DFT results

Formula  Space group  Case  Theory  Volume [A^3/atom]  experiment
Bi6Te5Se  P3m1  -  PBE+D3(BJ)  32.9  -
PdCo  P63/mmc  -  r²SCAN  13.1  -
Ni4SiGe3  I4mm  -  MACE-MPA-0 (machine-learned potential)  12.8  -
In3Ga2AlAs6  P-4m2  +3.6% uniaxial strain along [100]  PBEsol  25.8  -
manganese sulfide  Cmc21  -  PBEsol  19.4  MnS (F-43m): volume 21.95 Å³/atom (diffraction)
Ga5AlP6  P3m1  -  PBE  21.2  -
ZrSi2O6  C222  -  SevenNet-l3i5 (machine-learned potential)  17.6  -
K2BrI  P4/mmm  -  BLYP  44.4  -
ScBaSiH  P-6m2  -  PET-OMat-S (machine-learned potential)  22.7  -
Bi2PbHfO6  R-3  at 3 GPa  r2SCAN+SOC  15.8  -
KSrCO3F  P-6m2  -0.75% uniaxial strain along [0001]  PBEsol  15.8  unstrained KSrCO3F (P-6m2): volume 16.07 Å³/atom (293 K, diffraction)
SrCaTa2O6  Imm2  -3.6% biaxial strain in the (001) plane  r²SCAN  12.2  -
Zr2SrBaO6  P4/mmm  -  PET-OMat-S (machine-learned potential)  14.9  -
Mo4Se5S3  Cm  -  rev-vdW-DF2  19.6  -
α′-FeCo  -  -  r²SCAN  11.4  volume 11.66 Å³/atom (diffraction)
zinc-blende cadmium telluride  F-43m  uniaxially strained by -1% along [111]  PBE+D3(BJ)  34.9  unstrained CdTe (F-43m): volume 34.01 Å³/atom (diffraction)